Compound & Symmetry & Case & measured & Method & Remark & Result \\
\hline
Sr2CuO2Br2 & I4/mmm & +0.75% uniaxial strain along [001] & - & r2SCAN+D3(BJ) & - & density of electronic states g(E) within roughly 0.2 eV on either side of the Fermi level 0.120 states/eV per atom; E_strain 0.039 meV per atom; uniaxial tensile stress (negative in compression) 0.182 GPa \\
CrOBr & - & sheet & - & r2SCAN & - & electron affinity (EA) 4.62 eV \\
Al1 B1 N1 P1 & P-6m2 & - & - & rev-vdW-DF2 & - & density of electronic states g(E) within roughly 0.2 eV on either side of the Fermi level 0.250 states/eV per atom \\
Co3 Fe1 & Pm-3m & - & - & PBEsol & - & density of electronic states g(E) within roughly 0.2 eV on either side of the Fermi level 1.109 states/eV per atom; spin polarisation of the electronic states near the Fermi level -52.34 %; GH 99.25 GPa; Hill Young's modulus EH 259.4 GPa; elastic stiffness coefficient c11 293.9 GPa; elastic stiffness coefficient c12 188.1 GPa \\
galena (PbS) & Fm-3m & ε_[110] = +2%, uniaxial & - & PET-OMAD-S (machine-learned potential) & - & E_strain 1.397 meV per atom; uniaxial tensile stress (negative in compression) 0.872 GPa \\
Mo1 Ni1 & R-3m & - & - & PBEsol & - & density of electronic states g(E) within roughly 0.2 eV on either side of the Fermi level 1.215 states/eV per atom; ⟨vF⟩ 4.180 10⁵ m/s \\
GeSb2Se2Te2 & - & sheet, +2% uniaxial strain in its plane, at right angles to a shortest lattice vector & - & r2SCAN & doubtful & electron affinity (EA) 4.09 eV \\
Co1 Hf2 Ni2 Si4 & Imm2 & under an applied pressure of 5 GPa & - & PBE & - & density of electronic states g(E) within roughly 0.2 eV on either side of the Fermi level 0.654 states/eV per atom \\
Nb2 O5 & I4/mmm & - & Nb2 O5 (C2/c): volume 11.91 Å³/atom (diffraction) & PBE & - & mean atomic volume 19.0 A^3/atom \\
B2 ScRu & - & biaxially strained by +1.5% in the (001) plane & unstrained ScRu (Pm-3m): volume 16.43 Å³/atom (diffraction) & r2SCAN & - & mean atomic volume 16.7 A^3/atom \\
ordered ZnSe0.5Te0.5 & Pmn2_1 & - & ZnSe0.5Te0.5 (alloy, F-43m): band gap 2.3 eV & HSE06+D3(BJ) & - & calculated minimum direct energy gap 1.871 eV \\
Li4Mn3O6 & P1 & - & - & PBE+U & - & net magnetization 0.00 μ_B/atom \\
HfTiNbN3 & P3m1 & -2.4% biaxial strain in the (0001) plane & - & PBEsol & - & density of electronic states g(E) within roughly 0.2 eV on either side of the Fermi level 0.381 states/eV per atom; E_strain 17.50 meV per atom; half-trace of the in-plane stress tensor (compression negative) -11.31 GPa \\
1T-TiTe2 & - & - & density 6.26 g/cm³ (CdI2 type, X-ray diffraction), a = 3.76 Å (hexagonal) & PBE+D3(BJ) & - & mass per unit volume 6.669 g/cm^3; mean NN distance 2.748 angstrom; a-axis length 3.696 angstrom; c 6.377 angstrom; mean distance d_avg of the 3 nearest atoms from the Te site 2.748 angstrom \\
C5 Ti8 & R-3m & - & - & PBE & - & density of electronic states g(E) within roughly 0.4 eV on either side of the Fermi level 0.508 states/eV per atom \\
TaSi4CGe4 & Cm & - & - & PBEsol & - & calculated Eg 0.00 eV \\